K₂UO₄ (potassium uranate) (I4/mmm, #139) was studied in PBEsol, where its mean atomic volume equals 17.5 Å3/atom. In experiments on it, the volume is 17.62 Å³/atom (diffraction). Within r²SCAN, Sc₅RhPd₄ (P4/mmm, #123) is found to have a mean atomic volume of 17.6 Å3/atom. Within MACE-MPA-0 (machine-learned potential), Mg₆TlIn₃Ga₆ (C2, #5) is found to have a mean atomic volume of 21.7 Å3/atom. Within PET-OMat-S (machine-learned potential), Mg3Lu4Co2 (P2/m) is found to have a mean atomic volume of 22.6 Å3/atom.